Computed values

GGA-PBE gives LiCu3Si2 (space group P-3m1, #164) a volume per atom of 14.7 A^3/atom.
PET-OMat-S (machine-learned potential) gives AgBiS2 (space group Amm2, #38) a volume per atom of 23.5 A^3/atom. As measured, AgBiS2 (P-3m1) has a volume of 22.79 Å³/atom (diffraction).
r²SCAN predicts that HfSiC2 (space group P6_3mc, #186) has a volume per atom of 13.1 A^3/atom.
r²SCAN gives Sn3SeTe2 (space group P-3m1, #164) a volume per atom of 30.4 A^3/atom.